DFT results

We ran r2SCAN+D4 on a two-dimensional crystal of digallium pentatelluride [C2/m] (1-layer-thick film) and found that its IP is 5.14 eV.

We ran PBEsol on a neutral Cr vacancy defect in La2Cr2CSi2 [I4/mmm] (35-atom host supercell) and found that its mean density of states in a window of roughly ±0.4 eV centred on EF is 0.772 states/eV per atom.

When a neutral O vacancy defect in Rb4IrO4 [I4/m] (36 atoms per supercell, pure elements as reference) is calculated with SevenNet-0 (machine-learned potential) (remark: not the ground state), the E_f is 2.73 eV.

When ordered Cd0.8Hg0.2Se0.2Te0.8 [Cm] is calculated with LDA, the volume is 32.3 Å³ per atom.

We ran r2SCAN+SOC on BaPdGe3 [I4mm] and found that its volume is 21.8 Å³ per atom.

We ran r2SCAN on Al substituting for Mo in a sheet of MoTe2 (1 in 12) and found that its energy of substitution is 2.07 eV.

When the TiCu2Ga(110) surface [Fm-3m] (t_film = 4.2 Å) is calculated with r2SCAN+D3(BJ)-ATM, the E_vac − EF is 4.38 eV.

We ran PBEsol on Cs2CaCd2S4 [C2/m] and found that its harmonic mean of the directional hole effective masses is 0.766 m0, its isotropic shear modulus μ (Hill approximation) is 16.47 GPa, its Hill Young's modulus EH is 41.66 GPa, its VRH Poisson's ratio is 0.264 and its isotropic aggregate VP is 3.440 km s⁻¹.

We ran HSE06 on Mg2Pd3AuZn10 [Cm] and found that its enthalpy of formation is -0.36 eV per atom.

We ran r2SCAN+D4 on Bi3Sb5O4S8 [Imm2] and found that its theoretical Eg is 0.25 eV.

When Hf2CrIr [P4/mmm] is calculated with MACE-MPA-0 (machine-learned potential), the B0 is 154 GPa.

When neutral antisite Na on the Fe sublattice in NaAcFeH6 [P3m1] (54-atom host supercell) is calculated with HSE06 (remark: doubtful), the theoretical largest gap near EF is 2.045 eV and the theoretical E_gap (HOMO-LUMO) is 2.045 eV.

When neutral interstitial Tl in CsNaTlBi [R3m] (32 atoms per supercell, pure elements as reference) is calculated with r2SCAN, the E_f is 0.90 eV.

We ran r2SCAN on neutral antisite Hf on the Ti sublattice in Hf2Ti2VN5 [R-3m] (40 atoms per supercell, pure elements as reference) (remark: doubtful) and found that its E_f is -0.19 eV.

We ran LDA on a two-dimensional crystal of tin diselenide [R-3m] (5-layer-thick film) and found that its IP is 6.21 eV.

We ran r2SCAN on enargite-type copper selenophosphate and found that its unit-cell edge length a is 7.680 angstrom, its b is 6.665 angstrom and its c is 6.376 angstrom. When it is measured, a = 7.697, b = 6.661, c = 6.381 Å (diffraction, on the paper's own axes).

We ran PBEsol on the (100) surface of VPd2 [Immm] (9.4 Å film) and found that its mean distance to the closest neighbouring atom is 2.566 angstrom, its film thickness t from the outermost nuclear positions is 8.036 angstrom and its closest atom–atom distance is 2.335 angstrom.

When a neutral W vacancy defect (site 2 of 2) in ordered TaW0.75Mo0.25 [Pmmm] (32-atom host supercell) is calculated with r2SCAN, the average displacement of first-nearest-neighbor atoms away from the defect site is -0.058 angstrom and the maximum host-atom displacement Δr_max is 0.064 angstrom.

When a Zn-for-Pt substitution in CaPtIn5 [P4/mmm] (1 out of 4) is calculated with PBEsol, the energy of substitution is 1.87 eV.

When the lithium oxide(001) surface [P42/mnm] (t_film = 18.4 Å) is calculated with r2SCAN+D4, the EA is 1.40 eV.

We ran HSE06 on V2WSiGe5 [P1] and found that its enthalpy of formation is -0.14 eV per atom.

When Y substituting for Zr in Hf6Zr2Mn [P-62m] (1 in 6) is calculated with HSE06 (remark: doubtful: it includes the strain energy of another functional's geometry), the energy of substitution is 0.62 eV.

When a neutral H interstitial defect in potassium dichloroiodate [R-3m] (28-atom host supercell) is calculated with HSE06, the theoretical largest gap near EF is 1.813 eV, the theoretical E_gap (HOMO-LUMO) is 1.813 eV, the total spin moment ms of the cell is 1 Bohr magnetons and the largest local magnetic moment (spin contribution) is 0.336 Bohr magnetons.

When a neutral Ga vacancy defect (site 3 of 6) in InGa6P3As4 [P1] (28 atoms per supercell, pure elements as reference) is calculated with r2SCAN+D3(BJ), the E_f is 3.96 eV.

We ran r2SCAN on NbPt7 [Fmmm] and found that its volume is 15.5 Å³ per atom.

When Cs4CaF5 [I4/m] is calculated with PBEsol (remark: without LO-TO splitting), the highest phonon wavenumber at q = 0 (without LO–TO splitting) is 374 cm⁻¹.

When the Sr5N2Se2(100) surface [C2/m] (t_film = 11.5 Å) is calculated with PBEsol, the theoretical Eg is 0.83 eV.

We ran HSE06 on a neutral Ir vacancy defect (site 2 of 3) in Sr2Ir4InGe3 [P-4m2] (30 atoms per supercell, pure elements as reference) (remark: doubtful: it includes the strain energy of another functional's geometry) and found that its E_f is 1.70 eV.

We ran r2SCAN+rVV10 on a Si-for-In substitution in Ge2BiInTe5 [P3m1] (1 out of 4) and found that its energy of substitution is 0.99 eV.

When a (100) film of NbIr2Cu (about 8 Å thick ({110} on the underlying tetragonal axes), with Zn for the outermost Cu) is calculated with TM, the mean density of states in a window of roughly ±0.2 eV centred on EF is 0.918 states/eV per atom.

When the Au2In6Sn(10-10) surface [P-3m1] (t_film = 16.1 Å) is calculated with HSE06, the E_vac − EF is 4.09 eV.

When Cd2OTe [I-42d] is calculated with r2SCAN-L, the mean density of states in a window of roughly ±0.4 eV centred on EF is 0.219 states/eV per atom.